First-principles data

Zn2SbTe [Amm2] was studied in OFR2, where its volume equals 22.7 Å³ per atom. Within SOGGA, tetragonal YMgPd₆ [P4/mmm, tetragonal] is found to have a volume of 15.6 Å³ per atom. tetragonal V₃S₂ [I4/mmm, tetragonal] (6 GPa) was studied in BEEF-vdW, where its volume equals 13.9 Å³ per atom. Within PBEsol, tetragonal SrCu₂GeP [I4mm, tetragonal] is found to have a volume of 16.9 Å³ per atom. monoclinic ordered ZnPbAs₀.₅PSb₀.₅ [C2, monoclinic] was studied in LDA, where its volume equals 25.9 Å³ per atom. Within LDA, rhombohedral ordered SnS₀.₄Se₀.₄Te₀.₂ [R3m, rhombohedral] is found to have a volume of 25.5 Å³ per atom. rhombohedral BiTlF₆ [R3̄, rhombohedral] was studied in PET-MAD-S 1.6 (machine-learned potential) (remark: doubtful: it relaxed to a cell whose proportions differ from the given one's by over 8%), where its volume equals 16.8 Å³ per atom. orthorhombic Ca₂Y₂AgAuSe₂Te₄ [Amm2, orthorhombic] was studied in r²SCAN, where its volume equals 27.6 Å³ per atom. InGaTe2 [P4/mmm] was studied in MACE-MPA-0 (machine-learned potential), where its volume equals 28.5 Å³ per atom. hexagonal Zn₂C [P6₃/mmc, hexagonal] was studied in PBEsol+D3(BJ), where its volume equals 13.3 Å³ per atom. Within vdW-DF3-opt1, orthorhombic ZnGaNO [Pmc2₁, orthorhombic] is found to have a volume of 11.7 Å³ per atom. Within HSE06, monoclinic PbSiGe₂ [C2/m, monoclinic] (+1% axial strain in the [010] direction) is found to have a volume of 26.1 Å³ per atom. Li2CuVS3Se [Cm] was studied in MACE-MPA-0 (machine-learned potential), where its volume equals 25.4 Å³ per atom. tetragonal ordered Mg₀.₅Hg₀.₅S [I4₁/amd, tetragonal] was studied in PBEsol, where its volume equals 19.2 Å³ per atom. Within LDA, NiAs-type magnesium telluride is found to have a volume of 25.0 Å³ per atom. In the lab, MgTe (P63mc) shows a volume of 33.00 Å³/atom (diffraction). CsCl-type InLa [Pm-3m] was studied in PBEsol, where its volume equals 29.6 Å³ per atom.